{"compound": "Sr3Cu2O5", "space_group": "Immm", "method": "r2SCAN meta-GGA", "vibrational free energy (50 K) [meV/atom]": 49, "vibrational free energy (100 K) [meV/atom]": 47, "vibrational free energy (200 K) [meV/atom]": 36, "vibrational free energy (298 K) [meV/atom]": 15, "vibrational free energy (600 K) [meV/atom]": -87, "vibrational free energy (1000 K) [meV/atom]": -280}
{"compound": "Ba6S2Se3Te", "space_group": "C2/m", "system": "600 K", "method": "r2SCAN+rVV10", "lattice thermal conductivity within one 100 nm grain (a) [W/(m K)]": 1.1, "lattice thermal conductivity within one 100 nm grain (b) [W/(m K)]": 1.3, "lattice thermal conductivity within one 100 nm grain (c) [W/(m K)]": 1.2}
{"compound": "BaLaGaO4", "space_group": "P212121", "system": "at 600 K", "method": "r2SCAN meta-GGA", "lattice thermal conductivity (a) [W/(m K)]": 1.3, "lattice thermal conductivity (b) [W/(m K)]": 1.3, "lattice thermal conductivity (c) [W/(m K)]": 1.4}
{"compound": "Ge3O8Zn2", "space_group": "P4332", "system": "p-type carriers", "method": "r2SCAN+SOC", "remark": "The holes are so heavy that they may hop rather than move in bands, which the calculation assumes", "Seebeck coefficient at 600 K (doping 1e+18 per cm³) [μV/K]": 832, "Seebeck coefficient at 600 K (doping 1e+19 per cm³) [μV/K]": 633, "Seebeck coefficient at 600 K (doping 1e+20 per cm³) [μV/K]": 435, "Seebeck coefficient at 600 K (doping 1e+21 per cm³) [μV/K]": 239}
{"compound": "LaMg2ZnP3", "space_group": "P63/mmc", "method": "r2SCAN meta-GGA", "strongest infrared line [cm-1]": 282, "strongest infrared line's intensity [km/mol]": 2478, "total infrared intensity [km/mol]": 4373, "highest polar longitudinal frequency [cm-1]": 423}
{"compound": "Ba3IrO6", "space_group": "P4/mnc", "method": "r2SCAN meta-GGA", "remark": "has imaginary modes", "most imaginary phonon frequency [cm-1]": -78, "highest phonon frequency [cm-1]": 733}
{"compound": "In3Mg", "space_group": "Pm-3m", "method": "r2SCAN meta-GGA", "nearest neighbours (Mg–In) [Å]": 3.25}
{"compound": "CaCoF6Fe", "space_group": "P42nm", "method": "r2SCAN+U and HSE06", "remark": "signs depend on the cell's orientation", "piezoelectric strain coefficient (d15) [pC/N]": 3.8, "piezoelectric strain coefficient (d31) [pC/N]": -0.1, "piezoelectric strain coefficient (d33) [pC/N]": 0.2}
{"compound": "Al3Sn(BO3)4", "space_group": "R32", "method": "r2SCAN and HSE06", "remark": "signs depend on the cell's orientation", "piezoelectric stress coefficient (e11) [C/m²]": -0.04, "piezoelectric stress coefficient (e14) [C/m²]": -0.11}
{"compound": "BaMgTe2", "space_group": "Pnma", "method": "r2SCAN+rVV10", "rms displacement at 298 K (Te, a) [Å]": 0.116, "rms displacement at 298 K (Te, b) [Å]": 0.113, "rms displacement at 298 K (Te, c) [Å]": 0.115}
{"compound": "CdMg2Se2Te", "space_group": "Cmc21", "system": "n-type carriers", "method": "r2SCAN+SOC", "Seebeck coefficient at 900 K (doping 1e+18 per cm³) [μV/K]": -427, "Seebeck coefficient at 900 K (doping 1e+19 per cm³) [μV/K]": -236, "Seebeck coefficient at 900 K (doping 1e+20 per cm³) [μV/K]": -87}
{"compound": "Al3B2Ru4", "space_group": "P4/mmm", "system": "n-type carriers", "method": "r2SCAN+SOC", "remark": "The undoped crystal's own electrons and holes change the coefficient by 10 μV/K or more up to 10²¹ per cm³ at 300 K, up to 10²¹ at 600 K and up to 10²¹ at 900 K, and the second set's often at heavier doping and lower temperature too. Those values, of which some even have their sign reversed, hang on the overlap, and on giving electrons and holes the same relaxation time. r2SCAN can close a real gap. HSE06 gives these bands no gap", "Seebeck coefficient at 600 K (doping 1e+18 per cm³) [μV/K]": 3, "Seebeck coefficient at 600 K (doping 1e+19 per cm³) [μV/K]": 3, "Seebeck coefficient at 600 K (doping 1e+20 per cm³) [μV/K]": 4, "Seebeck coefficient at 600 K (doping 1e+21 per cm³) [μV/K]": 5}
{"compound": "HfN2Ti", "space_group": "P4/mmm", "method": "PBEsol+SOC", "superconducting temperature at other mu star (0.10) [K]": 15, "superconducting temperature at other mu star (0.16) [K]": 9.4}
{"compound": "O1-NiO2", "space_group": "P-3m1", "system": "O 1s photoelectron line", "method": "r2SCAN+U", "binding energy from the valence band top [eV]": 528.07}
{"compound": "SrScSi4N7", "space_group": "P63mc", "method": "r2SCAN meta-GGA", "highest phonon frequency [cm-1]": 1064, "highest longitudinal phonon frequency at gamma [cm-1]": 1064, "mean phonon frequency [cm-1]": 523, "Debye temperature of the mean phonon frequency [K]": 1003, "widest phonon gap [cm-1]": 33, "zero point energy [meV/atom]": 97.3}
{"compound": "monoclinic HfO2", "space_group": "P21/c", "method": "r2SCAN meta-GGA", "mean linear thermal expansion (100 K) [ppm/K]": 2.2, "mean linear thermal expansion (200 K) [ppm/K]": 4.5, "mean linear thermal expansion (300 K) [ppm/K]": 5.7, "mean linear thermal expansion (400 K) [ppm/K]": 6.4, "mean linear thermal expansion (500 K) [ppm/K]": 6.7, "mean linear thermal expansion (700 K) [ppm/K]": 7.1, "experiment": "linear thermal expansion coefficient = 5.85 10⁻⁶/K (monoclinic, baddeleyite type)"}
{"compound": "CaGa2Te4", "space_group": "Cccm", "system": "300 K", "method": "r2SCAN+rVV10", "frequency below which heat is carried in 100 nm grains (50%) [cm-1]": 40, "frequency below which heat is carried in 100 nm grains (90%) [cm-1]": 109}
{"compound": "BaO8S2Te", "space_group": "C2/m", "method": "r2SCAN meta-GGA", "remark": "has imaginary modes", "most imaginary phonon frequency [cm-1]": -43, "highest phonon frequency [cm-1]": 1288, "highest longitudinal phonon frequency at gamma [cm-1]": 1288}
{"compound": "CoGaMnTa", "space_group": "F-43m", "method": "r2SCAN meta-GGA", "rms displacement along one axis at 298 K (Ta) [Å]": 0.050, "rms displacement along one axis at 298 K (Mn) [Å]": 0.054, "rms displacement along one axis at 298 K (Co) [Å]": 0.057, "rms displacement along one axis at 298 K (Ga) [Å]": 0.060}
{"compound": "AsPSnZn", "space_group": "R3m", "system": "300 K", "method": "r2SCAN meta-GGA", "lattice thermal conductivity (a) [W/(m K)]": 26, "lattice thermal conductivity (b) [W/(m K)]": 26, "lattice thermal conductivity (c) [W/(m K)]": 9.6, "experiment": "AsPSnZn (alloy, I-42d): thermal conductivity = 2.3 W/(m K) (300 K, flash thermal diffusivity)"}
{"compound": "GaIrTi", "space_group": "P-62m", "method": "PBEsol+SOC", "plasma energy [eV]": 1.6, "root mean square Fermi speed [×10⁶ m/s]": 0.21, "states of both spins at Fermi level [per eV per atom]": 0.29, "electron phonon coupling lambda": 0.20, "transport electron phonon coupling": 0.21, "phonon energy below which half of the transport coupling lies [meV]": 19}
{"compound": "ScGe2TaO8", "space_group": "I-4m2", "system": "electrons", "method": "HSE06+SOC", "Seebeck coefficient at 900 K (doping 1e+18 per cm³) [μV/K]": -770, "Seebeck coefficient at 900 K (doping 1e+19 per cm³) [μV/K]": -572, "Seebeck coefficient at 900 K (doping 1e+20 per cm³) [μV/K]": -374, "Seebeck coefficient at 900 K (doping 1e+21 per cm³) [μV/K]": -181}
{"compound": "F7KSc2", "space_group": "Cmmm", "system": "p-type carriers", "method": "HSE06+SOC", "remark": "The holes are so heavy that they may hop rather than move in bands, which the calculation assumes", "Seebeck coefficient at 600 K (doping 1e+18 per cm³) [μV/K]": 883, "Seebeck coefficient at 600 K (doping 1e+19 per cm³) [μV/K]": 684, "Seebeck coefficient at 600 K (doping 1e+20 per cm³) [μV/K]": 486, "Seebeck coefficient at 600 K (doping 1e+21 per cm³) [μV/K]": 289}
{"compound": "NdNiGa", "space_group": "Pnma", "method": "r2SCAN meta-GGA", "plasma energy (a) [eV]": 2.7, "plasma energy (b) [eV]": 2.8, "plasma energy (c) [eV]": 2.7}
{"compound": "MgMoO4·H2O", "space_group": "P-1", "method": "r2SCAN meta-GGA", "highest polar longitudinal frequency [cm-1]": 3670}
{"compound": "CrNiO5P", "space_group": "C2/c", "system": "300 K", "method": "r2SCAN+U", "lattice thermal conductivity within one 100 nm grain (a) [W/(m K)]": 10, "lattice thermal conductivity within one 100 nm grain (b) [W/(m K)]": 9.2, "lattice thermal conductivity within one 100 nm grain (c) [W/(m K)]": 7.0}
{"compound": "Mn3O6Te", "space_group": "R-3", "method": "r2SCAN+U", "rms displacement along one axis at 298 K (Mn) [Å]": 0.080, "rms displacement along one axis at 298 K (Te) [Å]": 0.060, "rms displacement along one axis at 298 K (O) [Å]": 0.086}
{"compound": "orthorhombic perovskite GaNdO3", "method": "r2SCAN meta-GGA", "electronic permittivity": 4.46, "ionic permittivity": 15.8, "refractive index": 2.11, "birefringence": 0.039, "reflectance below the gap": 0.128, "electronic polarisability [Å³ per formula unit]": 7.40, "experiment": "electronic permittivity = 4.04 (along a, polarized infrared reflectance)"}
{"compound": "InS2Tl", "space_group": "R-3m", "system": "p-type carriers", "method": "HSE06+SOC", "highest power factor over relaxation time (with a coefficient of at least 100 microvolt per K, 900 K) [×10¹⁰ W/(m K² s)]": 27}
{"compound": "AgBF4", "space_group": "Pnma", "method": "r2SCAN meta-GGA", "electronic permittivity": 2.25, "ionic permittivity": 5.49, "refractive index": 1.50, "birefringence": 0.003, "reflectance below the gap": 0.040, "electronic polarisability [Å³ per formula unit]": 4.96}
{"compound": "CaIn2", "space_group": "P63/mmc", "method": "r2SCAN meta-GGA", "rms displacement along one axis at 0 K (Ca) [Å]": 0.055, "rms displacement along one axis at 0 K (In) [Å]": 0.041}
{"compound": "TlLuS2", "space_group": "R-3m", "method": "r2SCAN+SOC", "undoped conductivity over relaxation time (a, 900 K) [×10¹⁸ per Ω m s]": 0.0021, "undoped conductivity over relaxation time (c, 900 K) [×10¹⁸ per Ω m s]": 0.0048}